HSE (33% exact exchange) defect energies in mass action predicts that GaAs:Be ([Be] = 10^17.8 cm⁻³, growth temperature 600 °C, anion share 0.6) has a log₁₀ of the free-hole density nh in cm⁻³ of 17.75, a base-10 logarithm of the equilibrium solubility in cm⁻³ of 19.53 and a thermodynamic supersaturation of -0.612 eV.
VASP (PBEsol with hybrid band edges) predicts that CuScO2, doped with 10^19.85 cm⁻³ Mg, grown at 1100 °C with anion share 0.7 and copper share 0 has a log₁₀ of the free-hole density nh in cm⁻³ of 17.46 and a thermodynamic supersaturation of -0.385 eV.
GGA-PBE predicts that BaKPt4 (F-43m) has a volume of 20.8 Å³ per atom.
a fit to the RPA's screening (on r2SCAN's bands) gives zinc-blende ZnS (F-43m) a screening parameter μ of 1.28 Å⁻¹.
Our DFT code (PBE) predicts that Pd(111)-supported Ag3Pd at a temperature of 150 °C has a centre of gravity of the d band of -3.64 eV, a minimum exchange energy with the second layer of 0.13 eV, an adsorption energy (ΔE_ads) for CO of -1.49 eV, a CO–metal stretching vibration frequency in the atop geometry of 446 1/cm and a Θ_CO of 0.25 ML.
r²SCAN predicts that B2CPt2Sm (P4/mmm) has a volume of 13.1 Å³ per atom.
HSE (33% exact exchange) defect energies in mass action gives GaAs with 10% GaP, doped with 10^15.4 cm⁻³ Be, grown at 800 °C with anion share 0.55 a log₁₀ of the free-hole density nh in cm⁻³ of 15.40 and a thermodynamic supersaturation of -1.64 eV.
r2SCAN, averaged at 300 K gives iodine pentafluoride (I4mm) a mean hole effective mass mh* of 6.11 m₀.
r2SCAN+rVV10 predicts that lanthanum oxide hydroxide (Pnma) has a magnetic moment per atom of 0.00 μ_B/atom.
r²SCAN predicts that NaCa2YO4 (I4/mmm) has an enthalpy of formation of -3.13 eV/atom.
r²SCAN predicts that AcBCNi (P4/nmm) has a density ρ of 8.48 g cm⁻³, a formation energy with respect to competing phases of 130 meV/atom, a cohesive energy per atom of 5.74 eV/atom and an electronic density of states at the Fermi level N(EF) of 0.30 per eV per atom.
DFT-LDA predicts that AuLi2Na (Fm-3m) has a volume of 16.5 Å³ per atom.
r2SCAN+rVV10 gives GaHf2 (I4/mcm) a volume of 19.4 Å³ per atom. When it is measured, the volume is 19.74 Å³/atom (diffraction).
r2SCAN+rVV10 gives GaHgInS4 (I-4) a volume of 23.6 Å³ per atom.
Our DFT code (LDA) gives TaC/HfO2/SiO2 (t_HfO2 = 2.1 nm, t_SiO2 = 0.5 nm, 1 F + 2 N in the O plane) a gate threshold voltage of -0.122 V, a log₁₀ of the gate dielectric leakage of -2.21 A/cm², a channel sheet carrier density of 15.0 10¹²/cm², an EWF of 4.08 eV and a work of separation of 4.52 J/m2.
B3LYP-D3(BJ) gives MeSn(NMe2)2(NHiPr) at 100 °C an energy of the transition state on the oxide of -0.70 eV and a reaction energy (oxide surface) of -0.74 eV.
r2SCAN+rVV10 gives Br6Cs2LiSc (R-3m) a calculated VBM–CBM gap of 3.45 eV.
r2SCAN+rVV10 gives the (001) surface of BaLa2Rh3Si3 (Pmmn) a surface energy per unit area of 0.43 J/m2.
VASP (PBEsol) predicts that Si, doped with 10^17.9 cm⁻³ B, grown at 750 °C (remark: in holes, at the solubility limit) has a log10 of the doping limit in cm⁻³ of 19.32.
HSE (33% exact exchange) defect energies in mass action gives a solid solution of 40 mol% AlSb in GaSb, Zn-doped at a level of 10^18 cm⁻³, grown under hydrogen (10^−3 bar, 520 °C, anion share 0.5) and thermally annealed at 350 °C (remark: an upper limit) a base-10 logarithm of the compensating charge per cubic centimeter of 12.
r2SCAN+rVV10 gives scheelite-type lead(II) molybdate a density ρ of 6.92 g cm⁻³, a formation energy with respect to competing phases of -95 meV/atom and a cohesive energy per atom of 5.42 eV/atom. Measurements on PbMoO4 (I41/a) find a density of 6.95 g/cm³ (X-ray density).
r²SCAN predicts that Al2LiPt(110) (Fm-3m) has a work function Φ of 3.73 eV.
r²SCAN gives BrSiY (P4/nmm) a magnetic moment per atom of 0.00 μ_B/atom.
GGA-PBE gives As5KLa2Pa2 (R-3m) a volume of 28.7 Å³ per atom.
rev-vdW-DF2 gives ordered Sn0.5Ge0.5S (Cmc21) a magnetic moment per atom of 0.00 μ_B/atom.
r²SCAN gives zinc-blende ZnSe a r2SCAN-calculated ε_inf of 6.39. As measured, it has an electronic permittivity of 5.75 (286 K).
GGA-PBE gives the H3CO-Si(NH)-O-Si(NH)-CN dimer configuration (ε = +1.5%) a strain and steric energy of 1.45 eV per dimer and an ionization potential of 5.46 eV.
learned potential, on a structure that it relaxed and DFT didn't predicts that the (103) surface of YNiBeC (P4/nmm) has an E_ads(N) (MLIP relaxation and energy) of -2.22 eV, an E_ads(O) (MLIP relaxation and energy) of -3.38 eV and an E_ads(N) − E_ads(O) (MLIP relaxation and energies) of 1.16 eV.
r²SCAN gives Al2Ge2Y (P-3m1) a volume of 20.7 Å³ per atom. When Al2Ge2Y (P-3m1) is measured, the volume is 20.52 Å³/atom (diffraction).
VASP (r2SCAN) predicts that InP with 5×10¹⁶ cm⁻³ Cd at +0.52% strain has a binding energy Eb of 43.0 meV, a root-mean-square radius of 2.39 nm and a dopant freeze-out temperature of 140 K.
r²SCAN gives IrTaO4 (P21212) a volume of 11.0 Å³ per atom.
r²SCAN predicts that Al9Ca2Ni4Si5 (P-3m1) has a volume of 17.0 Å³ per atom.